Calculated properties

When the (110) surface of ScTaFeCo (space group P4mm) (6.5 Å film) is calculated with DFT (r2SCAN) (remark: doubtful), the work function is 4.2 eV.
We ran DFT (LDA) on a sheet of MoTaS4 (space group Pm, no. 6) (thickness of 2 layers) and found that its work function is 6.2 eV.
We ran DFT (LDA) on the (100) surface of MoRuN2 (space group Pnnm) (7.4 Å film) and found that its work function is 5.1 eV.
We ran DFT (r2SCAN) on a sheet of MoTaSe4 and found that its work function is 5.6 eV.
When the (10-10) surface plane of PtRh (space group R-3m, no. 166) (5.5 Å slab) is calculated with DFT-PBE, the work function is 5.1 eV.
We ran DFT-PBE on the (100) surface plane of ordered Hf0.5Zr0.5C (space group P4/nmm, no. 129) (8.2 Å slab) and found that its work function is 3.7 eV.
When the (110) surface plane of AlBeB (space group F-43m, no. 216) (8.7 Å slab) is calculated with DFT-PBEsol, the work function is 4.6 eV.
We ran DFT-PBEsol on the (100) surface of TiNiSi2 (space group Pmn21) (3.8 Å film) and found that its work function is 4.6 eV.
When the (010) surface plane of WTi3CN (space group Imm2, no. 44) (4.3 Å slab) is calculated with DFT-PBE, the work function is 3.5 eV.
When a sheet of NbCrSe2S2 is calculated with PW91, the work function is 5.3 eV.
When a sheet of graphite (C) (space group P63/mmc) (2 layers) is calculated with hybrid DFT (HSE06), the work function is 4.4 eV. In the lab, C (graphene, P63/mmc) shows a work function of 4.6 eV (monolayer).
When a (0001) film of Ag (about 12 Å thick, with Al for the outermost Ag) is calculated with DFT-PBEsol, the work function is 4.2 eV.
We ran DFT-PBEsol on the (11-20) surface plane of WC-type NbN (space group P-6m2, no. 187) (7.3 Å slab) and found that its work function is 4.1 eV. In the lab, NbN (phase not stated) shows a work function of 3.92 eV.
When the (0001) surface plane of Cs (space group P63/mmc, no. 194) (8.8 Å slab) is calculated with DFT (LDA), the work function is 2.2 eV. Experimentally, Cs (Im-3m) has a work function of 2.14 eV (thermionic).
We ran DFT-PBE on the (11-20) surface plane of PbSiC2 (space group R3m, no. 160) (5.1 Å slab) and found that its work function is 4.7 eV.
We ran DFT-PBEsol on the (110) surface plane of InMnNi2 (space group Fm-3m, no. 225) (8.6 Å slab) and found that its work function is 4.3 eV.
When the (10-10) surface plane of Ta2ZrC3 (space group P-3m1, no. 164) (11.0 Å slab) is calculated with DFT-PBE, the work function is 4.4 eV.
When a (001) film of AuSr2C (~10 Å thick, outermost Au replaced by Al) is calculated with r2SCAN+D3(BJ), the work function is 2.3 eV.
We ran DFT-PBE on a neutral antimony-on-selenium antisite (Sb_Se) in a sheet of Sb2SeTe2 (calculated in a cell of 35 atoms) (remark: doubtful) and found that its work function is 4.9 eV.
We ran r2SCAN+rVV10 on Ge substituting for Sc (3-fold site) in a sheet of Sc2SeTe2 (25% Ge) and found that its work function is 5.7 eV.
We ran DFT-PBEsol on an arsenic-on-oxygen substitution (As_O) in a sheet of SnO (with 25% arsenic) (remark: doubtful) and found that its work function is 3.8 eV.
When the (100) surface plane of orthorhombic CuSe2 (10.1 Å slab) is calculated with revPBE, the work function is 4.8 eV.
We ran rSCAN on a (001) film of Ta2HfGe2Si4 (roughly 13 angstroms thick, using the ordered phase's crystallographic axes) and found that its work function is 4.3 eV.
We ran r2SCAN+D3(BJ) on the (100) surface plane of AlMgB4 (space group Immm, no. 71) (9.1 Å slab) and found that its work function is 4.7 eV.